First-principles data

When IrSbSe in Pmn2₁, no. 31 is calculated with PET-MAD-S 1.6 (machine-learned potential), the bulk modulus K is 123 GPa. When HfNb2O7 in Pa-3 is calculated with PBEsol, the bulk modulus K is 55 GPa. We ran SevenNet-0 (machine-learned potential) on MgPd2Zn in P4/mmm (remark: doubtful: it relaxed to a cell whose proportions differ from the given one's by over 8%) and found that its bulk modulus K is 119 GPa. We ran PBEsol on Zr₄AgZn₃ in P4/mmm, no. 123 and found that its bulk modulus K is 118 GPa. When SrPd2Au in R-3m is calculated with PET-OMAD-S (machine-learned potential), the bulk modulus K is 59 GPa. We ran PBEsol on MgLaNO in Pmc2₁, no. 26 and found that its bulk modulus K is 85 GPa. When Ba₂SrY in Cmmm, no. 65 is calculated with PBEsol, the bulk modulus K is 15 GPa. We ran PET-OMat-S (machine-learned potential) on La2HfZrGe2 in Immm and found that its bulk modulus K is 61 GPa. We ran PBEsol on Ba₂SrLa₃N₃O₃ in Cm, no. 8 (remark: doubtful: it relaxed to a cell whose proportions differ from the given one's by over 8%) and found that its bulk modulus K is 96 GPa. We ran HSE06 on YCu3P2 in P-3m1 and found that its bulk modulus K is 114 GPa. We ran PBEsol on cristobalite-like boron phosphate (external pressure of 8 GPa) and found that its bulk modulus K is 86 GPa. Measurements on BPO4 (I-4) find a bulk modulus of 56 GPa (powder, high-pressure X-ray diffraction). When PtPdSn₄ in P4/mmm, no. 123 is calculated with HISS, the bulk modulus K is 97 GPa. We ran PBEsol on WPt₄ in I4/m, no. 87 and found that its bulk modulus K is 308 GPa. When Ga₂B₅N₆P in R3m, no. 160 is calculated with PET-MAD-S 1.6 (machine-learned potential), the bulk modulus K is 259 GPa. When Tl₂SnPbS₃ in Cm, no. 8 is calculated with PBEsol, the bulk modulus K is 30 GPa. We ran PBEsol on Cs2PbI4 in C2/m and found that its bulk modulus K is 14 GPa. When Nb2Co3NiSi4 in C222 is calculated with SevenNet-0 (machine-learned potential), the bulk modulus K is 201 GPa. When Al₄As₃Sb in Pmm2, no. 25 is calculated with PBEsol, the bulk modulus K is 67 GPa. We ran MACE-MPA-0 (machine-learned potential) on Ba₃Ti₂O₆ in I4/mmm, no. 139 and found that its bulk modulus K is 69 GPa. When Hf2PtPd in Amm2 is calculated with MACE-MPA-0 (machine-learned potential), the bulk modulus K is 156 GPa. When ScTaO₄ (scandium tantalate) in I4₁md, no. 109 is calculated with PBEsol, the bulk modulus K is 208 GPa. We ran PET-MAD-S 1.6 (machine-learned potential) on SrRh₄P₃ in P4/mmm, no. 123 and found that its bulk modulus K is 111 GPa. When K₅AuAs₂ in R3̄m, no. 166 is calculated with PBEsol, the bulk modulus K is 20 GPa. When BaRuIn₃ in Pm3̄m, no. 221 is calculated with SevenNet-0 (machine-learned potential), the bulk modulus K is 68 GPa. We ran PBEsol on CaAlAsO in P63mc and found that its bulk modulus K is 72 GPa. We ran HSE06 on Mg₄NiTl in I422, no. 97 and found that its bulk modulus K is 54 GPa. When TaVSn₂ in I4mm, no. 107 is calculated with PBEsol, the bulk modulus K is 112 GPa. When Mg₃NbSbO₈ in R3m, no. 160 is calculated with PBEsol, the bulk modulus K is 115 GPa. When Al₇P₄Sb₂As in P1, no. 1 is calculated with PBEsol, the bulk modulus K is 73 GPa. When MgLuNO in P4/mmm is calculated with PET-OMAD-S (machine-learned potential), the bulk modulus K is 188 GPa. We ran PET-OMat-S (machine-learned potential) on LaCo₂SiAs in I4mm, no. 107 and found that its bulk modulus K is 109 GPa. We ran PBEsol on Lu₂WO₆ in I4̄2m, no. 121 and found that its bulk modulus K is 143 GPa.